First-principles data

Measurements on CaSnO3 (Pnma) find a shear modulus of 88 GPa (powder, ultrasonic interferometry). When orthorhombic calcium metastannate is calculated with r2SCAN, the shear modulus is 89 GPa and the Young's modulus is 227 GPa.
When Mg31BAsSe31 [R3m] is calculated with HSEsol, the energy of formation is -1.32 eV per atom.